DFT results

Q: What does DFT (PBEsol) give for shandite Ni₃Sn₂S₂?
A: The phonon contribution to the basal-plane electrical resistivity at 300 K is 34.59 uOhm cm, the ρph(300 K) along c is 80.10 uOhm cm, the λep is 0.398 and the electronic mean free path at T = 300 K is 5.850 nm.
In the lab, Ni3Sn2S2 (R-3m) shows a resistivity of 40 μΩ cm (polycrystal, 98% dense, 300 K, Linseis LSR3-800).